Calculated properties

PBEsol predicts that trigonal MgO2Zn in P3m1, No. 156 ((0001) plane strained biaxially by -2%) has an ε_zz (z normal to the (0001) plane) of 2.186 %. PBE gives aluminium arsenide a V/N of 23.6 Å^3/atom. In experiments on it, the volume is 22.67 Å³/atom (diffraction).